We ran DFT (r2SCAN) on rhombohedral RuLaSr₂O₆ (space group R3̄) (remark: not the ground state) and found that its largest single-site spin moment (m_max) is 1.635 Bohr magnetons. When monoclinic AlGaIn₂Sb₄ (space group Cm) is calculated with PET-OMAD-S (machine-learned potential), the enthalpy of formation is -0.08 eV atom⁻¹. We ran WC on the (010) surface plane of monoclinic In₃PAsSb (space group Cm) (8.7 Å film) and found that its conduction band minimum below the vacuum level is 3.71 eV. We ran DFT (PBE) on neutral antisite Si on the Ni sublattice in Ni₃W₂Si Laves phase (36-atom cell) and found that its average nearest-neighbor outward relaxation at the defect site is 0.005 Å and its maximum change in position of a host atom is 0.090 Å. When zircon-type ScPO4 (space group I41/amd) is calculated with optB88-vdW, the V/N is 10.6 Å³/atom. When it is measured, the volume is 10.50 Å³/atom (diffraction). When a free-standing 2D crystal of 3R-niobium diselenide (space group R3m) (2 layers) is calculated with PBE+D3(BJ), the average nearest-neighbor distance is 2.597 Å, the thickness d from the bottommost to the topmost atom is 9.621 Å and the mean layer spacing is 6.247 Å. When monoclinic Bi₂Y₂Se₃Te₃ (space group Cm) is calculated with r2SCAN+rVV10 (remark: doubtful: it includes the strain energy of another functional's geometry), the enthalpy of formation is -1.17 eV atom⁻¹. We ran DFT (PBE) on the (0001) surface of C40 NbSi2 (space group P6222) (11.0 Å film) and found that its average nearest-neighbor distance is 2.590 Å, its separation of the film's two opposite outermost atomic planes is 8.894 Å and its closest atom–atom distance is 2.561 Å.